{"compound": "VMoC2", "space_group": "P4/mmm", "system": "on the lattice of VNbC2", "method": "PET-MAD-S 1.6 (machine-learned potential)", "elastic stiffness c44 [GPa]": 106.2, "Poisson's ratio from the Hill-averaged bulk and shear moduli": 0.271, "longitudinal sound velocity vl (polycrystalline) [km/s]": 7.555, "aggregate shear-wave velocity VS [km/s]": 4.233, "θD^el [K]": 644.5}
{"compound": "tetragonal Ca4NSbBr2", "space_group": "I-4m2, tetragonal", "method": "GGA-PBEsol", "remark": "doubtful", "mh* (harmonic average over directions) [mₑ]": 0.887}
{"compound": "orthorhombic FePt2Ni", "space_group": "Pmmm, orthorhombic", "system": "[001] axis strained by +2.4%, remaining dimensions unchanged", "method": "MACE-MPA-0 (machine-learned potential)", "E(ε) − E(0) [meV/atom]": 8.434, "stress along the uniaxial loading direction (positive for tension) [GPa]": 7.757}
{"compound": "monoclinic Sr2HfSnO6", "space_group": "C2/m, monoclinic", "system": "(001) in-plane biaxial strain of +2%", "method": "MACE-MPA-0 (machine-learned potential)", "E(ε) − E(0) [meV/atom]": 9.201, "mean biaxial stress (tension positive) [GPa]": 5.273}
{"compound": "orthorhombic ordered FeSn0.25Ge1.75", "space_group": "Amm2, orthorhombic", "system": "(100) in-plane biaxial strain of +2%", "method": "SevenNet-l3i5 (machine-learned potential)", "atomic volume [Å³ per atom]": 15.4}
{"compound": "TiWAl6", "space_group": "P4/mmm", "system": "-1.6% biaxial strain in the (001) plane", "method": "EAM (force field)", "remark": "doubtful: it relaxed to a cell whose proportions differ from the given one's by over 8%", "atomic volume [Å³ per atom]": 16.7}
{"compound": "RuCoMnNi", "space_group": "Pmmm", "system": "on the lattice of RuCoPdNi", "method": "GGA-PBE", "remark": "doubtful", "total magnetic moment per atom [Bohr magnetons per atom]": 0.97}
{"compound": "hexagonal TiSn", "space_group": "P-6m2, hexagonal", "method": "r²SCAN", "average DOS within approximately ±0.4 eV of the Fermi level [states/eV per atom]": 1.053}
{"compound": "Bi2Te3", "system": "sheet", "method": "revPBE+D3", "VBM depth below vacuum [eV]": 5.28}
{"compound": "cubic MnSi2", "space_group": "Fm-3m, cubic", "method": "r²SCAN", "average DOS within approximately ±0.2 eV of the Fermi level [states/eV per atom]": 0.458, "average Fermi velocity [10⁵ m/s]": 5.962, "spin polarization ratio near the Fermi energy [%]": -37.19, "largest on-site spin moment [Bohr magnetons]": 2.101, "energy difference ΔE with respect to the I4/mcm phase [meV/atom]": 26.28}
{"compound": "rhombohedral Mo3C2P", "space_group": "R32, rhombohedral", "system": "(0001) in-plane biaxial strain of +2%", "method": "GGA-PBEsol", "average DOS within approximately ±0.2 eV of the Fermi level [states/eV per atom]": 0.279}
{"compound": "rhombohedral HfZr2V2N5", "space_group": "R-3m, rhombohedral", "system": "(11-20) in-plane biaxial strain of +3%", "method": "GGA-PBEsol", "average DOS within approximately ±0.2 eV of the Fermi level [states/eV per atom]": 0.524, "E(ε) − E(0) [meV/atom]": 28.70, "mean biaxial stress (tension positive) [GPa]": 14.61}
{"compound": "hexagonal TaGe", "space_group": "P6_3/mmc, hexagonal", "method": "GGA-PBE", "average DOS within approximately ±0.2 eV of the Fermi level [states/eV per atom]": 0.827, "average Fermi velocity [10⁵ m/s]": 4.168}
{"compound": "orthorhombic IrMoO5", "space_group": "Pmma, orthorhombic", "method": "r²SCAN", "maximum first-shell bond length around oxygen [Å]": 2.336}
{"compound": "Sb2Te3", "system": "sheet, +2% biaxial strain in its plane", "method": "r²SCAN", "lowest zone-center optical phonon frequency (negative if imaginary) [cm⁻¹]": 44.06}
{"compound": "In2Ga6Se5S3", "space_group": "P3m1", "system": "-2.25% biaxial strain in the (0001) plane, other dimensions held", "method": "GLLB-SC", "computed bandgap energy [eV]": 1.91}
{"compound": "orthorhombic Sr2HfZrO6", "space_group": "Pmm2, orthorhombic", "system": "constrained to the Sr2HfTiO6 lattice", "method": "GGA-PBE", "computed smallest valence-to-conduction band gap at the same k-point [eV]": 3.952}
{"compound": "rhombohedral MnFe2Si", "space_group": "R-3m, rhombohedral", "expt.": "MnFe2Si (Fm-3m): volume 10.92 Å³/atom (diffraction)", "method": "CHGNet 0.3.0 (machine-learned potential)", "atomic volume [Å³ per atom]": 10.9}
{"compound": "NbSeTe", "space_group": "P3m1", "system": "-2.4% biaxial strain in the (0001) plane", "method": "DFT-LDA", "computed bandgap energy [eV]": 0.00}
{"compound": "low quartz (SiO2)", "system": "+3% strain applied along the [1-100] axis", "method": "rigid-ion Morse (force field)", "lowest zone-center optical phonon frequency (negative if imaginary) [cm⁻¹]": 147.3}
{"compound": "rock-salt InN", "space_group": "Fm-3m", "system": "+1.5% biaxial strain in the (001) plane, other dimensions held", "method": "GFN1-xTB (tight binding)", "E(ε) − E(0) [meV/atom]": 6.890, "mean biaxial stress (tension positive) [GPa]": 4.476}
{"compound": "hexagonal ordered GaTe0.5Se0.5", "space_group": "P-6m2, hexagonal", "method": "r2SCAN+D3(BJ)", "mh* (harmonic average over directions) [mₑ]": 0.228, "VRH shear modulus G [GPa]": 18.28, "isotropic Young's modulus in the Voigt–Reuss–Hill (VRH) scheme [GPa]": 45.05, "elastic stiffness c11 [GPa]": 90.19, "elastic stiffness c12 [GPa]": 23.48}
{"compound": "Ta3SnS6", "space_group": "P63/mcm", "system": "+1% biaxial strain in the (11-20) plane", "method": "GGA-PBEsol", "perpendicular strain ε⊥ along the (11-20) normal [%]": -0.397}
{"compound": "orthorhombic Ba6MnBi5", "space_group": "Pmmn, orthorhombic", "method": "GGA-PBE", "computed gap between occupied and unoccupied bands at the sampled k-points (may overestimate the band gap, reported as 0 below 0.1 eV) [eV]": 0.00}